[CAM-B3LYP] Al3GaIn2P6 [P3m1], neutral vacant Al site (site 2 of 3), 36-atom cell (remark: doubtful: the moment doesn't fit the electron count, so bands are partly filled on this k-mesh): theoretical widest DOS gap near the Fermi level EF = 0.953 eV, theoretical energy separation between the highest filled and lowest empty states = 0.000 eV, cell spin magnetic moment = 2 μB, maximum site-projected spin moment = 0.294 μB
[PBEsol] Zn6CdS7 [C2], neutral vacant Zn site (site 3 of 3), 28-atom cell: theoretical widest DOS gap near the Fermi level EF = 1.909 eV, theoretical energy separation between the highest filled and lowest empty states = 0.000 eV
[DD-RSH-CAM] Cs2TeI6 [Fm-3m]: theoretical widest DOS gap near the Fermi level EF = 2.697 eV, theoretical energy separation between the highest filled and lowest empty states = 2.697 eV [measured: optical gap = 1.59 eV (UV-vis reflectance)]
[TASK] ilmenite NbLiO3, La replacing Nb, 1 in 8: theoretical widest DOS gap near the Fermi level EF = 4.421 eV, theoretical energy separation between the highest filled and lowest empty states = 4.421 eV [measured: undoped NbLiO3 (R3c): optical gap = 3.85 eV (optical absorption)]